Compound; Symmetry; System; Theory; Average volume per atom [A^3/atom]; lab value
Mg2ThI6; P3m1; -; r2SCAN+rVV10; 35.1; -
LiAgIn2Po4; #7; -; r2SCAN+rVV10; 36.1; -
ZrTi2B2O; #65; -; GGA-PBE; 11.1; -
UO2(OH)2; R-3m; -; r2SCAN+rVV10; 10.9; UO2(OH)2 (Pbca): volume = 12.59 Å³/atom (diffraction)
Nb2V4BeAl; #123; -; r²SCAN; 14.8; -
Cr2VO6; #33; -; r2SCANh; 9.6; -
B2 CoGa; #221; spin-unpolarized; r²SCAN; 11.5; CoGa (Pm-3m): volume = 11.92 Å³/atom (diffraction)
CsYZnS3; #63; -; r²SCAN; 27.4; -
Fe3VO6; #146; -; r²SCAN; 10.0; -
Cs5CuSe3; #25; -; GGA-PBE; 51.5; -
hexagonal CsAlF4; #189; -; HSE; 16.5; volume = 16.12 Å³/atom (diffraction)
TiO; Fm-3m; -; r2SCAN+rVV10; 9.8; volume = 9.89 Å³/atom (diffraction)
CaAlBO4; #82; -; GGA-PBE; 11.4; CaAlBO4 (Ccc2): volume = 12.89 Å³/atom (diffraction)
CsAuO2; #63; -; r²SCAN; 24.7; -
alpha-quartz SiO2; P3221; -; GGA-PBE; 13.4; volume = 12.54 Å³/atom (diffraction)
α-NaMnO2; -; -; r2SCANh; 10.7; volume = 10.70 Å³/atom (diffraction)
Be3HCl5; #9; -; r2SCAN+rVV10; 22.0; -
CaCdSiS4; #82; -; r²SCAN; 26.8; -
TlTaCl6; C2/c; -; GGA-PBE; 33.8; -
K2Li2Ge; #164; -; r²SCAN; 36.4; -
KNiO2; #122; -; r2SCAN+U; 14.8; -
Tl2PbCdTe4; #121; -; r2SCAN+rVV10; 32.7; -
NiIr; #194; -; r²SCAN; 12.7; -
TiMn3Sb4; #194; -; r²SCAN; 21.6; -